Q: What does DFT (r2SCAN) give for BaRuCoAs₂ in No. 119?
A: The density of states within about 0.2 eV of the Fermi level is 0.425 states/eV per atom, the Drude plasma energy (mean over directions) is 3.188 eV, the Drude plasma energy (in the basal plane) is 3.567 eV, the Drude plasma energy (along c) is 2.244 eV, the resistivity times mean free path, ρλ (mean over directions) is 21.66 10⁻¹⁶ Ω m² and the resistivity times mean free path, ρλ (in the basal plane) is 17.49 10⁻¹⁶ Ω m².

Q: What does hybrid DFT (HSE06) give for ZrTa2W3 in P4/mmm?
A: The density of states within about 0.2 eV of the Fermi level is 0.828 states/eV per atom.

Q: What does DD-RSH-CAM give for lanthanum oxyselenide in No. 139 ((001) in-plane biaxial strain of -0.5%)?
A: The theoretical smallest direct gap is 3.963 eV.

Task: estimate the DFT (PBEsol) result for WInAl₂ in No. 139.
Answer: lowest optical phonon at the zone centre (negative if imaginary) 87.29 cm⁻¹

Q: What does DFT (r2SCAN) give for MgHg2Zn3S6 in P3m1?
A: The density is 5.093 g/cm³, the mean distance to the nearest neighbour is 2.388 Å, the lattice constant a is 3.950 Å, the lattice constant c is 19.65 Å and the mean distance from the S site to its 4 nearest neighbours is 2.435 Å.

Q: What does SG4 give for AgInSeTe in No. 160?
A: The formation energy is -0.21 eV per atom.

Task: estimate the PET-OMAD-S+D3(BJ) (machine-learned potential) result for HfZrTiS₆ in No. 8 (uniaxially strained by -2.4% along [010]).
Answer: volume 18.9 Å³ per atom

Task: estimate the PET-OMat-S (machine-learned potential) result for Ga₂PSb in No. 156 (under uniaxial strain of +1% in the [11̄00] direction, other dimensions fixed).
Answer: energy relative to the unstrained cell 0.776 meV/atom and uniaxial stress, positive in tension 0.973 GPa

Q: What does SG4 give for Nb₂Mo₂CN₂ in No. 44?
A: The formation energy is -0.65 eV per atom.

Task: estimate the PET-MAD-S 1.6 (machine-learned potential) result for Ba2Tl2O5 in Ima2 (-2.4% biaxial strain in the (001) plane).
Answer: volume 17.9 Å³ per atom
In experiments on unstrained Ba2Tl2O5 (Pnma), the volume is 18.17 Å³/atom (diffraction).

Task: estimate the DFT (PBEsol) result for wurtzite aluminium antimonide.
Answer: lowest optical phonon at the zone centre (negative if imaginary) 44.35 cm⁻¹, mean lattice thermal conductivity at 300 K 33.00 W/(m K), lattice thermal conductivity across the c axis at 300 K 33.07 W/(m K), lattice thermal conductivity along the c axis at 300 K 32.86 W/(m K) and mean lattice thermal conductivity at 300 K with a single isotope of each element 33.65 W/(m K)
When AlSb (F-43m) is measured, the thermal conductivity is 57 W/(m K) (300 K, handbook value), the thermal conductivity is 0.57 W/(cm K) (300 K, lattice part) and the thermal conductivity is 0.56 W/(cm K), or 56 W/(m K).

Task: estimate the PBEsol+DMFT result for BaCoIn3 in Pm-3m (on the lattice of BaRuIn3).
Answer: largest lasting moment of a d shell in the paramagnet 0.267 μB, largest instantaneous moment of a d shell 1.430 μB and mass enhancement of the quasiparticles 1.269

Task: estimate the DFT (r2SCAN) result for SrCaCd in No. 129.
Answer: volume 37.6 Å³ per atom

Task: estimate the MACE-MPA-0 (machine-learned potential) result for LaAgAu₃In in No. 160.
Answer: formation energy -0.45 eV per atom

Task: estimate the DFT (LDA) result for B3As2Sb in P-4m2 (on the lattice of B3P2Sb).
Answer: theoretical smallest direct gap 0.639 eV

Q: What does PET-OMat-S (machine-learned potential) give for Pt₅SiP in No. 123?
A: The bulk modulus is 215 GPa.

Task: estimate the hybrid DFT (HSE06) result for BaRh2Zn3 in P6/mmm.
Answer: theoretical band gap 0.00 eV

Q: What does SG4 give for Ba₃Mg₃AsP₂H₃ in No. 146?
A: The mean electronic relative permittivity is 8.168, the long-wavelength refractive index (mean over directions) is 2.858 and the birefringence (extraordinary less ordinary index) is -0.077.

Q: What does optB86b-vdW give for Pt₅In in No. 189?
A: The density of states within about 0.2 eV of the Fermi level is 1.091 states/eV per atom.

Task: estimate the DFT (PBEsol) result for AlIn₃SnO₈ in No. 8.
Answer: static dielectric constant 10.4

Task: estimate the vdW-DF3-opt2 result for β-YDS in No. 12.
Answer: theoretical smallest direct gap 4.721 eV

Q: What does hybrid DFT (HSE06) give for Zr₈Co₂NiPt in No. 89?
A: The volume is 18.7 Å³ per atom.

Task: estimate the DFT (r2SCAN) result for Ta3Au in P4/mmm.
Answer: volume 17.8 Å³ per atom
Experimentally, Ta3Au (Pm-3n) has a volume of 17.78 Å³/atom (diffraction).

Task: estimate the DFT (r2SCAN) result for magnesium metavanadate in No. 12 (at 4 GPa).
Answer: volume 10.6 Å³ per atom
In experiments on MgV2O6 (C2/m) at ambient pressure, the volume is 11.28 Å³/atom (diffraction).

Task: estimate the r²SCAN+D3(BJ) result for hydrogen in No. 205 (at 4 GPa) (remark: doubtful: two programs disagree under rVV10).
Answer: volume 6.3 Å³ per atom

Q: What does DFT (PBEsol) give for rhombohedral Ba₂BiTaO₆ ((101̄0) in-plane biaxial strain of -2%)?
A: The lowest optical phonon at the zone centre (negative if imaginary) is 77.30 cm⁻¹, the mean electronic relative permittivity is 5.732 and the long-wavelength refractive index (mean over directions) is 2.394.

Task: estimate the DFT (PBEsol) result for Mg₃CdO₄ in No. 129.
Answer: theoretical smallest direct gap 2.551 eV

Task: estimate the DFT (PBEsol) result for ScPd₆Sb in No. 123.
Answer: volume 15.5 Å³ per atom

Task: estimate the HSE03 result for ZnCd₃SSe₂Te in No. 8.
Answer: volume 28.0 Å³ per atom

Q: What does rVV10 give for K2YO6I in Fm-3m (+3% biaxial strain in the (001) plane, other dimensions held)?
A: The energy relative to the unstrained cell is 21.79 meV/atom and the mean in-plane stress, positive in tension is 7.380 GPa.

Q: What does DFT (PBEsol) give for InScAl3N5 in R3m (-1.2% uniaxial strain along [0001]) (remark: without LO-TO splitting)?
A: The highest zone-center phonon frequency is 815 cm⁻¹.

Q: What does DFT (r2SCAN) give for Li₃O in No. 162?
A: The density of states within about 0.2 eV of the Fermi level is 0.103 states/eV per atom.